First-principles data

[r²SCAN] Nd2HgO4 (C2/m) (remark: 4f levels left out): computed band gap Eg = 2.79 eV
[r²SCAN] KNaThF6 (P-3): computed band gap Eg = 7.45 eV
[r2SCAN+rVV10] ThTe (Pm-3m): computed band gap Eg = 0.00 eV
[r2SCAN+rVV10] MnSbO (P4/nmm): computed band gap Eg = 0.00 eV
[r2SCAN+U] Ba7Fe(BO3)6 (R-3): computed band gap Eg = 0.00 eV
[r²SCAN] Li4RuH6 (R-3c): computed band gap Eg = 2.83 eV
[r2SCAN+rVV10] nickel phosphorus triselenide (NiPSe3) (C2/m): computed band gap Eg = 1.22 eV; vs experiment: optical gap = 1.2 eV
[r²SCAN] CaAl9ZrO15(BO3) (P6_3/m): computed band gap Eg = 5.46 eV
[r²SCAN] MgBeO2 (Pna21): computed band gap Eg = 5.57 eV
[r2SCAN+rVV10] AgCrP2Se6 (C2): computed band gap Eg = 0.82 eV
[r²SCAN] Th2N2Se (P-3m1): computed band gap Eg = 1.68 eV
[r2SCAN+rVV10] KAg2TaSe4 (Ama2): computed band gap Eg = 1.87 eV
[r²SCAN] CaNb3O8 (Cm): computed band gap Eg = 0.00 eV
[r2SCAN+rVV10] AgCrP2S6 (P2/c): computed band gap Eg = 1.49 eV; vs experiment: optical gap = 1.32 eV (300 K, absorption onset from transmission and reflection)
[r2SCAN+rVV10] BaAg2SiSe3S (P1): computed band gap Eg = 0.86 eV
[r2SCAN+rVV10] Ca2CuO2Br2 (I4/mmm): computed band gap Eg = 0.71 eV
[r2SCAN+rVV10] Mg5TeSe4 (P3m1): computed band gap Eg = 2.11 eV
[r2SCAN+U] BaTb2NiO5 (Immm) (remark: 4f levels left out): computed band gap Eg = 2.68 eV
[r2SCAN+rVV10] alpha-beryllium dichloride: computed band gap Eg = 6.96 eV
[r²SCAN] W3Mn20C6 (R-3m): computed band gap Eg = 0.00 eV
[r2SCAN+rVV10] Ge2TeS2 (Cc): computed band gap Eg = 1.44 eV
[r²SCAN] Ca3Ta2O8 (C2/c): computed band gap Eg = 4.72 eV
[r2SCAN+U] ZnFeSn2O6 (P1): computed band gap Eg = 0.67 eV
[r2SCAN+U] SrMgCoF6 (P-31c): computed band gap Eg = 4.08 eV
[r²SCAN] Co4MnSe8 (F-43m): computed band gap Eg = 0.00 eV
[r²SCAN] Y2CoIr3 (R-3m): computed band gap Eg = 0.00 eV
[r²SCAN] LiLa2HO3 (Immm): computed band gap Eg = 2.36 eV
[r²SCAN] SrNi2P2 (I4/mmm): computed band gap Eg = 0.00 eV; vs experiment: SrNi2P2 (Immm): band gap = 0 eV (a metal, no gap)
[r²SCAN] NiRh2S4 (Fd-3m): computed band gap Eg = 0.00 eV
[r²SCAN] Sr2IrO5 (Pnma): computed band gap Eg = 0.78 eV
[r2SCAN+U] MnOF (C2/m): computed band gap Eg = 1.51 eV
[r2SCAN+rVV10] SbSe2 (C2/m): computed band gap Eg = 0.89 eV